Computed values

We ran DFT (PBE) on rhombohedral Mn3GeC [#166] and found that its density is 7.40 g/cm³, its energy above competing phases is 61 meV/atom, its cohesive energy is 4.72 eV/atom and its states at Fermi level is 0.63 per eV per atom.

When rhombohedral Bi2CaBr2 [#166] is calculated with r2SCAN+rVV10, the mean electron mass is 0.08 m_e.

When orthorhombic IrAsTe [#31] (temperature: 300) is calculated with Boltzmann equation in PET-MAD, on a structure that the potential relaxed and DFT didn't, the free path beyond which half of the heat is carried at 300 K by the Boltzmann equation in a learned potential is 97.9 nm.

We ran DFT (r2SCAN) on CaGeSb2 [P4/mmm] and found that its width of the hyperbolic range of photon energy is 0.00 eV, its chroma C* is 3, its lightness L* is 91, its redness a* is 0.00, its yellowness b* is 3 and its least plasma energy over polarisations is 6.26 eV.

When tetragonal Be4ZnS5 [#82] (temperature: 300, bands: hse06, carriers: holes, doping: 19) is calculated with AMSET (r2SCAN's bands fitted to HSE06's, with spin-orbit coupling), the share of polar phonons in the pure crystal's scattering of holes at 300 K is 78 %, the rate at which polar phonons scatter holes in the pure crystal at 300 K is 29.9 per ps and the Seebeck coefficient with 10¹⁹ holes per cm³ at 300 K by AMSET is 356 μV/K.

We ran self-consistent phonons (a learned potential corrected by PBEsol, on DFT's structure as the potential relaxed it when warm) on Sc2O2Se [P-3m1] (temperature: 300) and found that its lowest static frequency in the superlattice at 300 K by SCPH in a potential corrected to PBEsol is 53 cm⁻¹, its static frequency of the softest mode that doubles the cell at 300 K by SCPH in a potential corrected to PBEsol is 97 cm⁻¹, its static frequency of the lowest optical mode at Γ at 300 K by SCPH in a potential corrected to PBEsol is 146 cm⁻¹, its static frequency of the lowest optical mode at Γ, if it's polar, at 300 K by SCPH in a potential corrected to PBEsol is 146 cm⁻¹, its anharmonicity σ at 300 K by SCPH in a potential corrected to PBEsol is 0.22 and its volume at 300 K by SCPH in a potential corrected to PBEsol is 14.17 Å³ per atom.

Experiment gives BiI3 (R-3) a volume of 42.23 Å³/atom (diffraction). We ran r2SCAN+D4 on BiI3 [Pnma] and found that its volume is 44.2 Å³/atom.

When rhombohedral YLi9 [#166] is calculated with DFT (PBEsol), the density is 1.13 g/cm³ and the states at Fermi level is 0.57 per eV per atom.

We ran r2SCAN+rVV10 on tetragonal GaCrMoSc [#131] and found that its hole mass in the heaviest direction is 1.32 mₑ, its holes' distance to the next band at their edge is 0.06 eV, its electrons' least distance to the next band, among the states near their edge is 0.25 eV and its holes' least distance to the next band, among the states near their edge is 0.00 eV.

We ran r2SCAN+rVV10 on orthorhombic BiRbCl3F [#51] and found that its net moment is 0.00 μB/atom.

When spinel MgGa2O4 [Fd-3m] is calculated with hybrid DFT (HSE06), the volume is 10.3 Å³/atom.

When Ti3Ta2S7 [P3m1] is calculated with r2SCAN+D4 (remark: the magnetic order is undecided), the largest atomic moment is 0.51 μB, the magnetisation is 0.11 T, the size of the spin polarisation at Fermi level is 1 % and the lead of parallel spins over the best other order is 0.0 meV per magnetic atom.

As measured, Mg3As2 (Pn-3m) has a volume of 22.70 Å³/atom (diffraction). When β-Mg3As2 [P-3m1] is calculated with DFT (r2SCAN), the volume is 21.2 Å³/atom.

We ran r2SCAN+rVV10 on ZrCuSi [Pnma] and found that its energy of formation is -0.72 eV/atom.

We ran DFT (r2SCAN) on Hf6ZnSb2 [P-62m] and found that its net moment is 0.00 μB/atom.

When cubic SnZnMg [#216] is calculated with DFT (r2SCAN), the phonon-limited resistivity at 300 K is 14.8 μΩ cm.

We ran DFT (r2SCAN) on tetragonal Cu4KS3 [#123] and found that its width of the clear window above the lowest plasmon is 0.24 eV, its width of the hyperbolic range of photon energy is 0.00 eV, its chroma C* is 7, its lightness L* is 51, its redness a* is -7 and its yellowness b* is 2.

When LiCaYN2 [P3m1] is calculated with GW (G0W0 from r2SCAN), the theoretical band gap is 3.02 eV.

In the lab, BaSn2S5 (orthorhombic) shows a band gap of 2.35 eV (single crystal, approximate value). We ran hybrid DFT (HSE06) on BaSn2S5 [Fd-3m] and found that its theoretical band gap is 2.89 eV.

We ran HSE06 with spin-orbit coupling on Bi2CdTiO6 [R3] and found that its spin splitting at the conduction edge in HSE06 is 383 meV, its band gap with spin-orbit coupling in HSE06 is 3.53 eV, its spin splitting at the valence edge in HSE06 is 25 meV, its excess of the least direct gap over the band gap with spin-orbit coupling in HSE06 is 0.08 eV and its valley splitting of the valence edge in HSE06 is 25 meV.

When orthorhombic KBr3 [#61] is calculated with DFT (r2SCAN), the electronic permittivity by r2SCAN is 3.55.

When rhombohedral ZnLaAsO [#166] (temperature: 300) is calculated with Boltzmann equation in PET-MAD (on a structure that the potential relaxed and DFT didn't), the mean lattice thermal conductivity at 300 K by the Boltzmann equation in a learned potential is 5.80 W/(m K), the lattice thermal conductivity in its best direction at 300 K by the Boltzmann equation in a learned potential is 6.90 W/(m K), the lattice thermal conductivity in its worst direction at 300 K by the Boltzmann equation in a learned potential is 3.70 W/(m K), the ratio of the best direction's lattice thermal conductivity to the worst's at 300 K by the Boltzmann equation in a learned potential is 1.88, the mean lattice thermal conductivity with one isotope of each element at 300 K by the Boltzmann equation in a learned potential is 5.90 W/(m K) and the mean width of the phonons, as a share of their frequency, at 300 K by the Boltzmann equation in a learned potential is 2.3 %.

When defect chalcopyrite Ga2ZnSe4 is calculated with r2SCAN+rVV10, with polar phonons by Feynman's polaron, the mass of the electrons' large polaron is 0.177 mₑ.

Experiment gives CdKF3 (Pnma) a volume of 16.13 Å³/atom (diffraction). When orthorhombic CdKF3 is calculated with DFT (r2SCAN), the volume is 16.2 Å³/atom.

When rhombohedral Hf4CN3 [#166] is calculated with r2SCAN, from the optical spectrum, the plasma energy of the free electrons is 7.37 eV.

We ran DFT (PBEsol) on SrCaAu2 [Fm-3m] and found that its density is 8.78 g/cm³ and its states at Fermi level is 0.65 per eV per atom.

We ran DFT (r2SCAN) on trigonal Pb2AuPd [#164] and found that its net moment is 0.00 μB/atom.

When trigonal ScBeBr [#164] is calculated with r2SCAN+rVV10, the energy above competing phases is 29 meV/atom and the states at Fermi level is 0.57 per eV per atom.

When hexagonal Al2LaCaSi2 [#187] is calculated with DFT (r2SCAN), the density is 3.52 g/cm³, the energy above competing phases is 25 meV/atom, the cohesive energy is 4.33 eV/atom and the states at Fermi level is 0.40 per eV per atom.

We ran r2SCAN, from the optical spectrum on hexagonal Zn3Cu2Ba [#191] and found that its plasma energy of the free electrons is 5.78 eV.

When tetragonal AlCu2 [#139] is calculated with DFT (r2SCAN), the density is 6.93 g/cm³, the energy above competing phases is 12 meV/atom, the cohesive energy is 4.01 eV/atom and the states at Fermi level is 0.22 per eV per atom.

When tetragonal TaHf2Te2 [#139] is calculated with r2SCAN+rVV10, the volume is 23.8 Å³/atom.